DFT results

At the DFT-PBE level, a (0 0 1)-oriented surface of FeB-type titanium monosilicide (10.0-Å-thick slab) shows an electron work function of 4.08 eV.
According to PBE+D3(BJ), an ultrathin sheet of 1T-SnSSe (layer count 2) (remark: doubtful) has an E_vac − E_VBM of 5.85 eV.
According to r²SCAN+D3(BJ)-ATM, tetragonal Ba2HfZrO6 in #123 has a second-order elastic constant C44 of 95.58 GPa.
According to DFT-PBE, InGaO3 in R-3 has a formation energy of -1.67 eV/atom.
At the DFT-PBEsol level, a (1 1 0)-oriented surface of eta-AuSn4 in #68 (8.7-Å-thick slab) shows an electron work function of 4.18 eV.
According to DFT-PBE, a (1 1 1)-oriented surface of cubic LuIn3 in #221 (7.8-Å-thick slab) (remark: doubtful: it includes the strain energy of another functional's geometry) has an E_surf of 0.64 J m-2.
According to DFT (LDA), tetragonal IrO2 (iridium dioxide) in #136 has an electronic density of states near the Fermi level (within about 0.2 eV) of 0.504 states/eV per atom.
At the WC level, P_S (next to 5 La) in monoclinic lanthanum disulfide (site fraction 1/16) (remark: doubtful: it includes the strain energy of another functional's geometry) shows a ΔE_sub of 2.99 eV.
According to DFT-PBEsol, the (0001) surface of Sc2O3 in R-3c (7.1 Å film) has an EA of 3.56 eV.
At the MACE-MPA-0+D3(BJ) (machine-learned potential) level, In_Ga (q = 0) in trigonal In2GaP3 in #156 (24 atoms per supercell, pure elements as reference) shows an energy of formation of 0.29 eV.
According to DFT (r2SCAN), B2PN in P-4m2 has a cell volume per atom of 8.7 A^3/atom.
At the DFT-PBEsol level, PbSn in R-3m (remark: doubtful: the k-mesh, or the interpolation on it, may be too coarse) shows an electronic density of states near the Fermi level (within about 0.4 eV) of 0.703 states/eV per atom.
At the PBE+D3(BJ) level, trigonal Ga4Te2SeS in #156 shows a cell volume per atom of 26.4 A^3/atom.
At the DFT-PBEsol level, the (001) surface of PdNiSi2 in P21/m (17.5 Å film) shows a ⟨dNN⟩ of 2.313 Å, a slab thickness d between the centres of the outermost atoms of 16.33 Å and a minimum interatomic distance of 2.267 Å.
At the DFT-PBE level, monoclinic InGaScAlO6 in #8 shows a mass density of 4.936 g/cm³, a ⟨dNN⟩ of 1.923 Å, a cell length a of 12.34 Å, a lattice parameter b of 3.145 Å, a cell parameter along the c axis of 6.354 Å and a β angle of the conventional unit cell of 105.9 degrees.
According to SevenNet-l3i5 (machine-learned potential), SnWO4 in I41md has a cell volume per atom of 12.5 A^3/atom. Measurements on SnWO4 (Pnna) find a volume of 13.65 Å³/atom (diffraction).
According to BLYP, Zn2Ge2As3P in C2 has an alloy formation enthalpy from the I-42d parent compounds ZnGeAs2 and ZnGeP2 of 4.042 meV per atom.
At the DFT (r2SCAN) level, a (110) film of Si2N2O (about 14 Å thick, with Sb for the outermost N) shows an E_vac − E_VBM of 5.17 eV.
At the DFT (LDA) level, v_Zn (q = 0) in L21 Ni2ZnGe (32 atoms per supercell, pure elements as reference) (remark: doubtful: it includes the strain energy of another functional's geometry) shows an energy of formation of 1.29 eV.
At the HSE06@PBE level, the (010) surface of GaAlO3 in Cc (8.4 Å film) shows a calculated band gap Eg of 4.92 eV. In experiments on GaAlO3 (alloy, R-3c), the band gap is 6.45 eV (film, XPS energy-loss onset).
According to DFT-PBEsol, a (10-10)-oriented surface of rhombohedral Ti3Nb3Bi2 in #155 (6.5-Å-thick slab) has an electronic density of states near the Fermi level (within about 0.2 eV) of 0.956 states/eV per atom.
At the rSCAN level, the (11-20) surface of Al2NP in R3m (5.2 Å film) shows an EA of 4.36 eV.
At the DFT-PBE level, the (110) surface of Cd2Sn3O8 in C2/m (10.9 Å film) shows an EA of 5.79 eV.
At the DFT-PBEsol level, I_Se (site 1 of 3) in monoclinic Rb2GeSe3 in #12 (x_I = 16.7%) shows a cell length a of 14.58 Å, a lattice parameter b of 7.090 Å, a cell parameter along the c axis of 10.20 Å, an average distance from the dopant site to its nearest neighbor of 2.979 Å and a volume change per atom of 7.239 %.
At the optB86b-vdW level, a (311)-oriented film of Al (aluminum) (≈11 Å thick, Al → Ti substitution at the outermost Al sites) shows an electron work function of 3.80 eV.
At the SevenNet-0 (machine-learned potential) level, a neutral Mo-on-S antisite in WMoSSe3 in P3m1 (24-atom cell, from the pure elements) (remark: doubtful: it includes the strain energy of another functional's geometry) shows an energy of formation of 4.09 eV.
According to DFT-PBEsol, Sn_In (next to 4 P) in tetragonal In5N2P2As in #119 (x_Sn = 20%) has a calculated HOMO-LUMO energy gap ΔEHL of 0.000 eV.
According to DFT-PBEsol, C_N (q = 0) in trigonal HfMoCN in #156 (36 atoms per supercell) has an electronic density of states near the Fermi level (within about 0.4 eV) of 0.372 states/eV per atom.
According to DFT-PBEsol, CsRbAg4I6 in Amm2 has an electron band mass of 0.26 m0.
According to DFT (r2SCAN), v_Ta (q = 0) (next to 10 Al and 2 Ta) in orthorhombic Ta3Al5 in #47 (32 atoms per supercell) has a mean radial displacement of the defect's first coordination shell (positive outward) of -0.038 Å and a largest host-atom relaxation distance of 0.112 Å.
At the DFT (LDA) level, a neutral P vacancy in zinc-blende GaP in F-43m (32-atom cell, Ga-rich) shows an energy of formation of 2.85 eV.
At the RPBE level, Ga_Si in malayaite (CaSnSiO5) (site fraction 1/4) (remark: doubtful: it includes the strain energy of another functional's geometry) shows a ΔE_sub of 5.15 eV.